Calculations on cubic sodium tetrathiotantalate (space group I-43m) with revTPSS yield an average electron effective mass of 1.24 m_0.
Calculations on Ta3Nb2C5 (space group C2/m) with PBEsol yield a ΔEf of -0.66 eV per atom.
With PBE+D3(BJ), we obtain for demicheleite-(Br) (BiSBr) (space group Pnma) (-4.5% biaxial strain in the (100) plane) an ε(0) of 27.9.
Measurements on Sn3N4 (Fd-3m) find a bulk modulus of 158 GPa (powder, high-pressure X-ray diffraction in argon). Calculations on trigonal tin nitride (space group P31c) with MACE-MPA-0 (machine-learned potential) yield a B0 of 112 GPa.
With PET-OMat-S (machine-learned potential), we obtain for orthorhombic Rh5Ni3 (space group Cmm2) a Hill shear modulus of 109.3 GPa, an isotropic Young's modulus in the Voigt–Reuss–Hill (VRH) scheme of 281.1 GPa, a ν_VRH of 0.286, an isotropic aggregate VP of 5.739 km s⁻¹, a polycrystalline shear wave velocity of 3.144 km s⁻¹ and a Debye temperature from elastic constants of 444.3 K.
Calculations on rhombohedral Sc4Al3N7 (space group R-3m) (under biaxial strain of +2% in the (0001) plane) with MACE-MPA-0+D3(BJ) (machine-learned potential) yield an E_strain of 13.12 meV/atom and an average in-plane normal stress (+ tensile, − compressive) of 10.20 GPa.
As measured, unstrained ZnSnO3 (R-3) has an optical gap of 3.7 eV (at an unstated temperature, by optical absorption). With PW91, we obtain for monoclinic zinc metastannate (space group C2/m) (ε_[001] = +1.5%, uniaxial) a calculated band gap Eg of 0.48 eV.
Calculations on triclinic lithium manganese(III) oxide (space group P-1) (under biaxial strain of -3% in the (001) plane) with PBE yield an average electron effective mass of 1.89 m_0.